First-principles data

Q: What does DFT-PBEsol give for Na3AgO2 [Ibam]?
A: The V/N is 14.5 Å³ per atom.
Experimentally, it has a volume of 14.74 Å³/atom (diffraction).

Q: What does PET-OMat-S (machine-learned potential) give for LiAg2NbSe4 [P-42m]?
A: The elastic constant C44 is 4.90 GPa and the Poisson's ratio (Hill) is 0.258.

Task: estimate the vdW-DF2 result for B20 CoSi (-1.5% [111] uniaxial strain).
Answer: V/N 11.5 Å³ per atom

Q: What does DFT-HSE06 give for SrRuTeO6 [P312] (-2.4% [0001] uniaxial strain)?
A: The lowest Γ-point phonon frequency excluding acoustic modes (imaginary reported as negative) is 128.3 1/cm.

Task: estimate the DFT-r2SCAN result for CdAl4P4Te [R3m] (remark: without LO-TO splitting).
Answer: maximum zone-center phonon frequency (no LO-TO splitting) 453 1/cm

Task: estimate the MACE-MPA-0 (machine-learned potential) result for Li2GeS3 [Cc].
Answer: shear modulus (VRH average) 15.28 GPa, modulus of elasticity (Hill average) 39.46 GPa, Poisson's ratio (Hill) 0.292, longitudinal wave speed cL in a polycrystal 4.620 km/s, shear sound speed (polycrystalline) 2.506 km/s and Debye characteristic temperature from elastic data 302.8 K

Task: estimate the GFN1-xTB (tight binding) result for Al6As5Sb [C222].
Answer: bulk modulus 68 GPa

Task: estimate the DFT-HSE06 result for K2TeO4 [I4/mmm].
Answer: V/N 14.9 Å³ per atom
Experiment gives K2TeO4 (Pnma) a volume of 18.52 Å³/atom (diffraction).

Task: estimate the DFT-r2SCAN result for Au8Sn [I4/mmm].
Answer: crystallographic density Dx 17.26 g/cc, ⟨dNN⟩ 2.921 Å, cell parameter a 8.811 Å, unit cell dimension c 4.199 Å and average Au-site bond length (12 nearest neighbors) 2.946 Å

Task: estimate the DFT (LDA) result for ScAgCuIn [F-43m] (+2% equibiaxial strain in (001), other strain components zero).
Answer: electronic density of states near the Fermi level (within about 0.2 eV) 0.412 states/eV per atom and average Fermi velocity 5.855 10⁵ m/s

Q: What does DFT-r2SCAN give for Ge3Se4O2 [P1]?
A: The V/N is 23.3 Å³ per atom.

Q: What does PET-OMAD-S (machine-learned potential) give for HfZr3Cu2 [P4mm] (in the HfZr3Au2 lattice) (remark: without LO-TO splitting)?
A: The maximum zone-center phonon frequency (no LO-TO splitting) is 168 1/cm.

Q: What does DFT-PBEsol give for Sn2Ge3C [P3m1]?
A: The Debye characteristic temperature from elastic data is 298.4 K.

Task: estimate the DFT-HSE06 result for BePb3S4 [C2/m].
Answer: V/N 26.4 Å³ per atom

Task: estimate the HSE12s result for MgCdZnS3 [R3m].
Answer: calculated Eg 2.98 eV

Task: estimate the DFT (LDA) result for VFe3 [Pm-3m] (uniaxial ε_[111] = +1%, ε⊥ = 0) (remark: doubtful).
Answer: magnetic moment 0.96 μB/atom